Task: estimate the M06 result for monoclinic palladium diarsenide (C2/c, #15).
Answer: calculated band gap 1.6 eV

Task: estimate the PET-OMat-S (machine-learned potential) result for cubic aluminium arsenate (F-43m, #216).
Answer: shear modulus (Hill average) 31.37 GPa, Young's modulus (Hill average) 85.57 GPa, elastic constant C11 126.6 GPa, elastic constant C12 94.01 GPa, elastic constant C44 48.53 GPa and Poisson's ratio (Hill average) 0.364

Q: What does DFT (PBEsol) give for HfTi3 (Cmcm)?
A: The density of states within about 0.2 eV of the Fermi level is 1.133 states/eV per atom.

Q: What does r²SCAN+SOC give for tetragonal ScZr2 (I4/mmm, #139)?
A: The volume is 24 Å³ per atom.

Q: What does CHGNet 0.3.0 (machine-learned potential) give for trigonal SrZnCdF6 (P312, #149) (+2% (0001) biaxial strain, out-of-plane dimension fixed)?
A: The energy relative to the unstrained cell is 5.462 meV/atom and the mean in-plane stress, positive in tension is 2.750 GPa.

Task: estimate the hybrid DFT (HSE06) result for trigonal Ba3ZrSnPbO9 (P3m1, #156) (remark: doubtful: the cell and its end members may not have kept one structure).
Answer: energy of mixing from Ba3Zr2PbO9 and Ba3Sn2PbO9 in the P-3m1 structure -10.50 meV/atom

Task: estimate the DFT (PBEsol) result for hexagonal AuCuSc2O4 (P-6m2, #187) (pressurized to 4 GPa) (remark: without LO-TO splitting).
Answer: top optical phonon 744 cm⁻¹

Q: What does PET-OMAD-S (machine-learned potential) give for rhombohedral Be2Zn3S2Se3 (R3m, #160)?
A: The lowest optical phonon at the zone centre (negative if imaginary) is 42.16 cm⁻¹.

Q: What does SevenNet-l3i5 (machine-learned potential) give for monoclinic Sn2Bi2S5 (Cm, #8)?
A: The energy of formation is -0.4 eV per atom.

Q: What does GLLB-SC give for trigonal HfTi2GeC4 (P3m1, #156)?
A: The mean electron mass is 0.60 electron masses.

Task: estimate the hybrid DFT (HSE06) result for BeAg2SnTe4 (I-42m).
Answer: bulk modulus 44 GPa

Q: What does DFT (LDA) give for orthorhombic copper indium disulfide (Pmn2_1, #31) (remark: doubtful: it includes the strain energy of another functional's geometry)?
A: The energy of formation is -0.5 eV per atom.
When CuInS2 (I-42d) is measured, the formation enthalpy is -221.7 kJ/mol.